Calculated properties

compound; symmetry; case; functional; remark; result; experiment
B₃N₂Sb; P6₃/mmc, #194; -; HSE06 hybrid DFT; -; calculated smallest valence-to-conduction band gap at the same k-point 0.319 eV; -
ReSSe; -; 2D slab, on the lattice of WSSe; r2SCAN meta-GGA; -; Fermi-level density of states 1.252 states/eV per atom; -
Sr3HfTi2O9; P-3m1; -; MACE-MPA-0 (machine-learned potential); -; c44 105.4 GPa; -
Mg3CdZn2Se6; P3m1; -; HSE06@PBE; -; calculated E_gap 2.20 eV; -
InCuO; Cmme, #67; -; DFT-LDA; -; "a 5.868 Å; b 8.544 Å; length of lattice vector c 3.852 Å; calculated density 6.686 g/cc; average nearest-neighbour interatomic distance 1.972 Å"; -
ilmenite-type LiNbO3; R-3; +2.4% biaxial strain in the (0001) plane; DFT (PBEsol); -; strain along the (0001) plane normal -0.641 %; -
AuAg₂Cu₂In₇; P2, #3; -; r2SCAN meta-GGA; -; heat of formation -0.02 eV per atom; -
Ba₂ZrPbO₆; Fm-3m, #225; -; DFT (PBE); doubtful; orientationally averaged effective hole mass (harmonic average) 1.272 m_0; -
hafnium silicate; P-42₁m, #113; at 10 GPa; WC; -; effective mass of electrons 1.50 m_0; -
HfSn₂Se₆; -; 2D slab; HSE06 hybrid DFT; -; calculated E_gap 1.10 eV; -
Ti₂PdNiSi₄; Pm, #6; +3.6% uniaxial strain along [001]; DFT (PBEsol); -; cell volume per atom 14.0 Å³ per atom; -
aluminum sulfide; Cc, #9; -; DFT (PBEsol); -; "calculated density 2.343 g/cc; average nearest-neighbour interatomic distance 2.226 Å; a 11.17 Å; b 6.409 Å; length of lattice vector c 6.980 Å; cell angle beta (conventional cell) 121.6 degrees"; Al2S3 (wurtzite): density = 2550 kg/m³
In₃AlAsSb₃; R3m, #160; -; DFT (PBEsol); -; calculated E_gap 0.00 eV; -
Ba₄GeSeTe₄; R3m, #160; -; PBE0; -; calculated E_gap 2.00 eV; -
bismuth tantalate; I4₁/a, #88; -; PBE0@PBE; -; calculated smallest valence-to-conduction band gap at the same k-point 5.487 eV; BiTaO4 (P-1): band gap = 2.77 eV (powder, UV-visible diffuse reflectance)
h-TiAl₂; -; -1.2% uniaxial strain along [100]; PET-OMat-S (machine-learned potential); -; min. optical phonon freq. at Γ (imag. as negative) 209.8 cm-1; -